DFT results

Formula & Symmetry & Case & Method & Remark & Calculated bandgap energy [eV] & observed \\
\hline
hexagonal lithium cobalt dioxide & #194 & - & LDA (VWN) & - & 0.79 & - \\
cubic perovskite AlBiO3 & Pm-3m & - & SCAN+rVV10 & - & 1.86 & - \\
tetragonal Pd$_{5}$ReSi & #123 & - & PBEsol & - & 0.00 & - \\
tetragonal SmSF & #129 & at 8 GPa & r²SCAN+SOC & - & 0.00 & SmSF (P4/nmm) at ambient pressure: band gap = 2.53 eV (optical absorption edge) \\
cubic SnMn$_{3}$ & #225 & -4.5% uniaxial strain along [001], other dimensions held & HSE06 & not the ground state & 0.00 & unstrained SnMn3 (P63/mmc): band gap = 0 eV (a metal, no gap) \\
monoclinic Bi$_{3}$As$_{5}$Te$_{6}$ & #6 & +2% biaxial strain in the (001) plane & HSE12 & - & 0.00 & - \\
moganite (silicon(IV) oxide) & #15 & +3% uniaxial strain along [100], other dimensions held & HSE06 & - & 7.67 & unstrained SiO2 (quartz, P3121): band gap = 9.0 eV (approximate) \\
B1 zinc telluride & - & - & PBEsol & - & 0.00 & ZnTe (F-43m): band gap = 2.28 eV (298 K) \\
tetragonal BiLi$_{3}$O$_{4}$ & #121 & - & DD-r²SCANH & - & 3.87 & - \\
RhCuAl4 & C2/m & - & HSE06 & - & 0.00 & - \\
Sc4BAs2 & I4/mmm & - & r2SCAN & - & 0.00 & - \\
cubic titanium monosilicide & #198 & - & HSE06 & - & 0.00 & TiSi (Pnma): band gap = 0 eV (metallic, no gap) \\
orthorhombic boron nitride & #42 & - & N12-SX & - & 4.76 & BN (phase not stated): band gap = 6.0 eV \\
inverse perovskite Ba$_{3}$GeO & #62 & - & SCAN+rVV10 & - & 0.47 & band gap = 0.58 eV (orthorhombic inverse perovskite, ceramic, 300 K, diffuse reflectance) \\
tetragonal Al$_{4}$Ni$_{3}$Ru$_{2}$W & #99 & +3% uniaxial strain along [110], other dimensions held & PBEsol & - & 0.00 & - \\
tetragonal ZnCu$_{2}$Mn & #123 & -0.5% biaxial strain in the (001) plane & HSE06 & - & 0.00 & - \\